Calculated properties

* Mo2W (I4/mmm): GGA-PBE volume 15.9 Å³/atom
* B1 YSe: SevenNet-0 (machine-learned potential) volume 24.1 Å³/atom; vs experiment: volume = 23.19 Å³/atom (diffraction)
* CuZn (Fd-3m): DFT-LDA volume 11.8 Å³/atom; vs experiment: CuZn (Pm-3m): volume = 12.77 Å³/atom (diffraction)
* WVHfC2 (R3m): PET-OMat-S (machine-learned potential) volume 12.1 Å³/atom
* ordered Mg0.5Cd0.5Se (P3m1): LDA+SOC volume 26.4 Å³/atom
* AlNaSi (P4/nmm), P = 4 GPa: DFT-LDA volume 18.4 Å³/atom; vs experiment: AlNaSi (P4/nmm) at ambient pressure: volume = 21.03 Å³/atom (diffraction)
* ilmenite-type MgGeO3 (R-3), P = 12 GPa: rigid-ion Morse (force field) volume 9.4 Å³/atom; vs experiment: MgGeO3 (R-3) at ambient pressure: volume = 9.67 Å³/atom (diffraction)
* GaBPSb (P3m1), uniaxial strain ∥ [0001]: -1.5%: MACE-MPA-0 (machine-learned potential) volume 19.7 Å³/atom
* Ag (Fm-3m), biaxially strained by +1.5% in the (001) plane: GGA-PBEsol (remark: doubtful: the k-mesh, or the interpolation on it, may be too coarse) volume 16.7 Å³/atom; vs experiment: unstrained Ag (Fm-3m): volume = 17.06 Å³/atom (diffraction)
* B2NAs (P-4m2), biaxially strained by +1% in the (100) plane: GGA-PBE volume 9.8 Å³/atom
* cubic BaF2 (Fm-3m), +1.2% uniaxial strain along [001]: vdW-DF volume 20.5 Å³/atom; vs experiment: unstrained BaF2 (Fm-3m): volume = 19.86 Å³/atom (diffraction)
* AgAl (R-3m): r2SCAN meta-GGA volume 16.4 Å³/atom
* rock-salt TiC (Fm-3m), biaxially strained by +0.8% in the (001) plane: MEAM (force field) volume 10.9 Å³/atom; vs experiment: unstrained TiC (Fm-3m): volume = 10.13 Å³/atom (diffraction)
* rock-salt SrSe: GGA-PBEsol volume 29.7 Å³/atom; vs experiment: volume = 30.23 Å³/atom (diffraction)
* GaB2P3 (I-4m2): PET-MAD-S 1.6 (machine-learned potential) volume 14.2 Å³/atom
* cubic AlAs, uniaxial strain ∥ [001]: +1.5%: DFT-LDA volume 22.4 Å³/atom; vs experiment: unstrained AlAs (F-43m): volume = 22.67 Å³/atom (diffraction)
* fcc Au: DFT-LDA volume 16.8 Å³/atom; vs experiment: volume = 16.88 Å³/atom (293 K, diffraction)
* fluorite-type SrCl2, uniaxial strain ∥ [111]: -4.5%: PBE+D3 volume 28.2 Å³/atom; vs experiment: unstrained SrCl2 (Fm-3m): volume = 28.23 Å³/atom (diffraction)
* zinc-blende Si0.5Ge0.5, biaxially strained by +0.5% in the (001) plane: Tersoff (force field) volume 21.4 Å³/atom
* AlB2N2P (P3m1), -1% biaxial strain in the (0001) plane: r2SCAN meta-GGA volume 9.4 Å³/atom
* O3-ScNaO2: GGA-PBEsol volume 11.6 Å³/atom; vs experiment: volume = 11.77 Å³/atom (diffraction)
* T2-Al2MgC2: PET-OMat-S (machine-learned potential) volume 11.5 Å³/atom; vs experiment: volume = 11.49 Å³/atom (298 K, diffraction)
* zinc-blende SiC, uniaxial strain ∥ [110]: -2%: GGA-PBEsol volume 10.2 Å³/atom; vs experiment: unstrained SiC (F-43m): volume = 10.35 Å³/atom (diffraction)
* Na2HgO2 (I4/mmm), at 7.5 GPa: r2SCAN meta-GGA volume 13.6 Å³/atom; vs experiment: Na2HgO2 (I4/mmm) at ambient pressure: volume = 15.49 Å³/atom (diffraction)
* Si2N2O (Cmc2_1), uniaxial strain ∥ [010]: +3%: GGA-PBEsol volume 12.2 Å³/atom; vs experiment: unstrained Si2N2O (Cmc21): volume = 11.81 Å³/atom (diffraction)
* Al6WNb (Cmmm): PET-OMat-S (machine-learned potential) volume 15.6 Å³/atom
* NbTiCP (P4/mmm): GGA-PBE volume 13.4 Å³/atom
* ordered Cd0.5Hg0.5Te (P-4m2): GGA-PBEsol volume 34.4 Å³/atom
* In (I4/mmm): RPBE volume 28.8 Å³/atom; vs experiment: volume = 26.02 Å³/atom (diffraction)
* BAlN2 (R-3m): GGA-PBE volume 7.0 Å³/atom
* Ti3AlC (Pm-3m): PET-OMat-S (machine-learned potential) volume 14.6 Å³/atom
* Al2GaAs3 (I-4m2): DFT-LDA volume 22.4 Å³/atom